Crystal  Space group  Case  Theory  Remark  Result  expt.
GeBi2Sb2Te7  P-3m1  -1% biaxial strain in the (0001) plane  rev-vdW-DF2  -  calculated band gap 0.30 eV  -
YScGaN3  P3m1  -  r²SCAN  -  formation energy -1.36 eV/atom  -
Mo2Se3Te  P3m1  -2.4% uniaxial strain along [11-20]  PBE+D3(BJ)  -  lattice constant a 3.323 Å; lattice constant c 13.02 Å; density 7.533 g/cm³; mean distance to the nearest neighbour 2.551 Å; shortest distance from Mo to its first shell of neighbours 2.516 Å; longest distance from Mo to its first shell of neighbours 2.711 Å  -
Fe2HfSi2  Pbcm  -1.5% biaxial strain in the (100) plane  GGA-PBE  -  net magnetic moment 0.22 μB/atom  -
WMoSe4  P-6m2  +2.4% biaxial strain in the (0001) plane, other dimensions held  GW (G₀W₀@PBE)  -  calculated band gap 1.15 eV  Mo0.5W0.5Se2 (monolayer, P63/mmc): optical gap = 1.63 eV (monolayer, 12 K, photoluminescence)
Rb3CsCl3I  Pm-3m  +2% uniaxial strain along [110]  PBE+D3(BJ)  -  calculated smallest direct gap 4.352 eV  -
SnS2  -  nanosheet  HSEsol  -  ionization energy 7.38 eV  -
YAl4N5  I4/m  -  GGA-PBE  without LO-TO splitting  highest zone-center phonon frequency 733 cm-1  -
TaAl  P4/mmm  -  PET-OMAD-S (machine-learned potential)  -  energy relative to the C2/m structure -89.17 meV/atom  -
Nb2CAs MAX phase  -  -  GGA-PBEsol  without LO-TO splitting  highest zone-center phonon frequency 627 cm-1  -
HfWTi2O8  Pmm2  -0.75% biaxial strain in the (001) plane  LDA  -  density of states within about 0.4 eV of the Fermi level 0.137 states/eV per atom  -
CdGaS2Cl  P2/m  -  MACE-MPA-0 (machine-learned potential)  -  volume 24.3 Å³/atom  -
InSe  -  sheet, -1% biaxial strain in its plane  GGA-PBE  -  lowest optical phonon at the zone centre (negative if imaginary) 34.11 cm⁻¹  -
NbPtTe4  P2/m  -  AM05  -  density of states within about 0.2 eV of the Fermi level 0.642 states/eV per atom  -
Ge5C7  Cm  -0.75% biaxial strain in the (010) plane  PET-OMAD-S (machine-learned potential)  -  volume 12.2 Å³/atom  -
SnMoO5  P21/m  +1.6% biaxial strain in the (001) plane  HSE06@PBE  -  calculated band gap 4.13 eV  -
Zn2STe  P3m1  -  LDA  -  lowest optical phonon at the zone centre (negative if imaginary) 48.84 cm⁻¹  -
InGaAsSb  Cm  +2% biaxial strain in the (010) plane  PET-OMat-S (machine-learned potential)  -  energy relative to the unstrained cell 6.480 meV/atom; mean in-plane stress, positive in tension 1.699 GPa  -
Co2Pd2GeSi3  Pm  -  RPBE  -  volume 14.0 Å³/atom  -
Cu2CdGeO4  I4mm  -  r²SCAN  -  density of states within about 0.2 eV of the Fermi level 0.368 states/eV per atom  -
HfO2  P42/nmc  -2.4% uniaxial strain along [001]  HSE06@PBE  -  calculated smallest direct gap 6.336 eV  unstrained HfO2 (monoclinic, P21/c): smallest direct gap = 5.61 eV (powder, 300 K, diffuse reflectance)
matlockite PbFCl  -  at 2 GPa  revPBE  -  calculated smallest direct gap 3.616 eV  PbFCl (P4/nmm) at ambient pressure: optical gap = 4.59 eV (single crystal, transmission edge)
Ta2Ru2Ni3Si8  R3m  +1.5% biaxial strain in the (0001) plane, other dimensions held  LDA  -  density of states within about 0.4 eV of the Fermi level 0.485 states/eV per atom  -
GeBiGaTe4  R3m  +2% biaxial strain in the (0001) plane, other dimensions held  rev-vdW-DF2  -  mean distance to the nearest neighbour 2.966 Å; shortest distance from Bi to its first shell of neighbours 3.074 Å; longest distance from Bi to its first shell of neighbours 3.286 Å  -